Compound	Space group	Case	lab value	Theory	Remark	Smallest direct quasiparticle gap from G0W0 on top of r2SCAN [eV]	Minimum direct gap minus fundamental gap from G0W0 on top of r2SCAN [eV]
Sn3IrRh2Ta3	Imm2	start: r²SCAN	-	G0W0@r²SCAN	-	1.62	0.27
BaSrO2	P4/mmm	start: r²SCAN	-	G0W0@r²SCAN	-	3.75	0.00
Ta3SI7	Cm	start: r²SCAN	-	G0W0@r²SCAN	-	1.34	0.10
Ra2BaI6	I4/mmm	start: r²SCAN	-	G0W0@r²SCAN	-	5.76	0.01
Cd3AsI3	Cm	start: r²SCAN	-	G0W0@r²SCAN	-	1.98	0.03
layered alpha-lithium metaaluminate	-	start: r²SCAN	-	G0W0@r²SCAN	-	10.33	0.13
In2Si2O7	C2/m	start: r²SCAN	-	G0W0@r²SCAN	-	5.72	0.06
GeBr	P-3m1	start: r²SCAN	-	G0W0@r²SCAN	-	1.07	0.00
CsBaF3	R3c	-	-	G0W0@r²SCAN	-	9.40	0.00
ZnDyCsSe3	Cmcm	-	-	G0W0@r²SCAN	4f levels left out	3.81	0.01
CaRbCsSi4	P21/m	start: r²SCAN	-	G0W0@r²SCAN	-	2.63	0.12
anti-K2NiF4-type Ca4As2O	-	-	-	G0W0@r²SCAN	-	2.88	0.27
monoclinic lithium metatitanate	-	-	-	G0W0@r²SCAN	-	5.53	0.19
tungsten(VI) oxytetrabromide (WOBr4)	I4	-	-	G0W0@r²SCAN	-	2.20	0.00
TlI7	P2/m	start: r²SCAN	-	G0W0@r²SCAN	-	1.88	0.21
stannous bromide (SnBr2)	Fm-3m	start: r²SCAN	SnBr2 (Pnma): band gap = 3.4 eV	G0W0@r²SCAN	-	4.22	0.74
hexagonal Na3P	P63/mmc	start: r²SCAN	-	G0W0@r²SCAN	-	1.57	0.00
SrSnN2	R-3m	-	-	G0W0@r²SCAN	-	2.08	0.00
spinel CdY2S4	-	-	-	G0W0@r²SCAN	-	2.70	0.00
alpha-gallium germanium telluride	-	start: r²SCAN	-	G0W0@r²SCAN	-	1.10	0.00
SnTb2S5	Pbam	-	-	G0W0@r²SCAN	4f levels left out	1.14	0.05
half-Heusler SnIrTa	-	start: r²SCAN	smallest direct gap = 2.4 eV (powder, diffuse reflectance)	G0W0@r²SCAN	-	2.08	0.70
KSbS3	Pc	start: r²SCAN	-	G0W0@r²SCAN	-	2.18	0.00
ScY2H3Te3	P-6m2	-	-	G0W0@r²SCAN	-	2.11	0.00